DFT results

Compound; Space group; Case; Theory; Remark; Result; experiment
gallium aluminum nitride (Ga2AlN3); P3m1, #156; +1% biaxial strain in the (0001) plane; GW (G0W0 from LDA); -; computed electronic band gap 3.58 eV; Ga2AlN3 (alloy, P63mc): band gap 4.09 eV (film, photoluminescence peak)
magnesium iron vanadium oxide (Mg2FeV2O8); Cmce, #64; -; PBE+U; -; "lattice parameter along the a axis 6.183 angstrom; b-axis lattice constant 11.62 angstrom; c-axis length 8.441 angstrom"; -
intermetallic CoCu; R-3m, #166; at 12 GPa; DFT-PBE; -; "lattice parameter along the a axis 2.451 angstrom; c-axis length 12.40 angstrom; crystal density 9.459 g/cm^3; average nearest-neighbor distance 2.451 angstrom; Cu-site bond length averaged over the 12 nearest neighbours 2.478 angstrom"; -
HgPbSeTe; P3m1, #156; -; DFT-PBEsol; -; mean atomic volume 35.9 Å^3/atom; -
titanium gold carbide (Ti3AuC); Pm-3m, #221; -; DFT-PBEsol; -; bulk elastic modulus 187 GPa; -
TlPbI3; Pm-3m; -; DFT-PBE; -; mean atomic volume 51.1 Å^3/atom; TlPbI3 (Cmcm): volume 40.81 Å³/atom (diffraction)
zinc-blende gallium antimonide; -; -; r2SCAN+D4; -; electron effective mass 0.03 m_0; electron mass 0.041 m_e (zincblende, 295 K)
perovskite-type BInSc3; -; -; DFT-PBEsol; -; mean atomic volume 20.0 Å^3/atom; volume 18.96 Å³/atom (diffraction)
yttrium tantalate; P-4m2, #115; -; DFT-PBE; -; harmonic average of the effective mass of holes over crystal directions 1.391 m_0; -
HfNbO4; Pc; -; DFT-PBEsol; doubtful: it includes the strain energy of another functional's geometry; E_f -3.02 eV atom⁻¹; -
Ti2V2Si3Ge; Pm; -2.4% uniaxial strain along [100]; rSCAN; -; DOS within ~0.2 eV of E_F 0.644 states/eV per atom; -
titanium molybdenum silicide (TiMoSi2); Pmm2, #25; -; SCAN; -; E_f -0.37 eV atom⁻¹; -
Hg2Pb2SeTe3; Cm, #8; -; DFT-PBEsol; -; computed E_g^dir 0.558 eV; -
barium yttrium indium selenide (Ba2YInSe5); Cmc2_1, #36; +1% biaxial strain in the (001) plane, other dimensions held; DFT (r2SCAN); -; "average nearest-neighbor distance 2.820 angstrom; smallest first-neighbour distance of barium 3.286 angstrom; maximum distance from Ba to its first-shell neighbors 3.880 angstrom"; -
hafnium tin nitride (Hf3Sn3N8); P-6, #174; at 10 GPa; HSE06@PBE; -; computed electronic band gap 2.03 eV; -
magnesium hafnium titanium oxide (Mg2HfTiO6); I4mm, #107; -; DFT-PBEsol; -; E_f -2.89 eV atom⁻¹; -
GeO7SiY2; Cm, #8; -; DFT-PBEsol; -; computed E_g^dir 4.453 eV; -
C6Si5Sn; Pm, #6; +1.5% biaxial strain in the (001) plane, other dimensions held; GLLB-SC; -; computed electronic band gap 2.02 eV; -
germanium nitride; P31c, #159; -1% uniaxial strain along [0001]; DFT-PBE; -; "lattice parameter along the a axis 8.316 angstrom; c-axis length 5.940 angstrom; crystal density 5.114 g/cm^3; average nearest-neighbor distance 1.846 angstrom; smallest first-neighbour distance of germanium 1.838 angstrom; maximum distance from Ge to its first-shell neighbors 1.863 angstrom"; unstrained Ge3N4 (α, P31c): a = 8.196, c = 5.93 Å, density 5.25 g/cm³
vanadium tungsten oxide (VWO5); Pmm2, #25; +1.5% biaxial strain in the (001) plane; DFT-PBE; -; "maximum distance from V to its first-shell neighbors 1.784 angstrom; lattice strain Δd/d_0 of the (001) planes -0.369 %"; -
magnesium beryllium arsenide (MgBe2As2); P-3m1, #164; -; revPBE; -; computed electronic band gap 0.49 eV; -
AlGaIn2SSe3; P3m1, #156; -; DFT (LDA); -; harmonic average of the effective mass of holes over crystal directions 0.196 m_0; -
AgAlTe2; R-3m; -; DFT-PBEsol; doubtful: it includes the strain energy of another functional's geometry; E_f -0.20 eV atom⁻¹; -
tantalum vanadium nitride (TaV2N3); P-6m2, #187; -; MACE-MPA-0 (machine-learned potential); -; lowest zone-center optical phonon frequency (negative if imaginary) 100.7 cm^-1; -
Li4AlGa3O8; P1; +1.2% biaxial strain in the (001) plane; DFT (r2SCAN); -; mean atomic volume 10.7 Å^3/atom; -
CaTiNP; R3m; -; PET-OMAD-S (machine-learned potential); -; mean atomic volume 14.4 Å^3/atom; -
zinc sulfide; P3m1, #156; -; PET-OMAD-S+D3(BJ) (machine-learned potential); -; mean atomic volume 18.7 Å^3/atom; ZnS (8-layer polytype, P63mc): volume 19.71 Å³/atom (diffraction)
yttrium scandium indium nitride (Y2ScInN4); I-4m2, #119; +4.5% biaxial strain in the (001) plane, other dimensions held; DFT-PBE; -; "average nearest-neighbor distance 2.342 angstrom; smallest first-neighbour distance of nitrogen 2.270 angstrom; maximum distance from N to its first-shell neighbors 2.506 angstrom"; -
SbScSe4Sn; -; 2D slab; DFT-PBE; doubtful; electron affinity (EA) 4.11 eV; -
Sb; Pm-3m; -; RPBE+D3; doubtful; DOS within ~0.2 eV of E_F 0.486 states/eV per atom; -
zinc-blende CdS; F-43m; -1% biaxial strain in the (110) plane; PET-OMAD-S (machine-learned potential); -; mean atomic volume 24.5 Å^3/atom; unstrained CdS (F-43m): volume 24.81 Å³/atom (diffraction)
lithium indium oxide; P4/mmm, #123; started as P4/mmm; TPSS; doubtful: it includes the strain energy of another functional's geometry; E_f -1.43 eV atom⁻¹; -